First-principles data

According to AM05, MgHgS2 (Pmc2_1, #26) has a calculated minimum vertical band gap of 1.270 eV.
At the TPSS level, InAlN2 (P3m1, #156) (-0.5% (11-20) biaxial strain) shows a calculated band gap of 0.9 eV. Measurements on Al0.5In0.5N (alloy, wurtzite, P63mc) find an optical gap of 2.56 eV (film, sputtered on sapphire, degenerate n-type 10^20-10^21 cm-3, Burstein-Moss shifted).
According to DFT-PBEsol, Ag3PdNi (P2/m, #10) has a lowest zone-centre optic mode frequency (negative when imaginary) of 32.71 cm^-1.
At the DFT-r2SCAN level, antiperovskite Ba3SnO shows a lowest zone-centre optic mode frequency (negative when imaginary) of 45.01 cm^-1.
According to DFT-r2SCAN, KTlSi (P-6m2) has a V/N of 32 Å³ per atom.
According to DFT-HSE06, LaYNb2O8 (I-4, #82) has a calculated band gap of 5.7 eV.
At the BLYP level, w-BN (P63mc) (-1.2% uniaxial strain along [1-100]) shows a ΔE vs. the undeformed cell of 2.533 meV atom⁻¹ and a stress along the uniaxial loading direction (positive for tension) of -11.02 GPa.
According to PET-OMat-S+D3(BJ) (machine-learned potential), MgVO3 (Cmcm, #63) (uniaxial [001] strain of -3%, laterally clamped) has a ΔE vs. the undeformed cell of 9.611 meV atom⁻¹ and a stress along the uniaxial loading direction (positive for tension) of -7.346 GPa.
At the DFT-HSE06 level, CoNiW2Sb4 (P-3m1, #164) (remark: without LO-TO splitting) shows a top zone-centre optical mode of 256 cm^-1.
According to SevenNet-0 (machine-learned potential), K3F2Br (Immm, #71) has a bulk modulus of 21 GPa.
At the PET-OMAD-S (machine-learned potential) level, WP (P-6m2, #187) shows a V/N of 14 Å³ per atom. When WP (Pnma) is measured, the volume is 14.39 Å³/atom (diffraction).
According to r2SCAN+D3(BJ), ZrTiSe6 (Pm, #6) has a maximum zone-centre phonon frequency ω_max of the modelled cell of 331.6 cm^-1 and a formation energy referenced to the P21/m phases of ZrSe3 and TiSe3 of 12.78 meV atom⁻¹.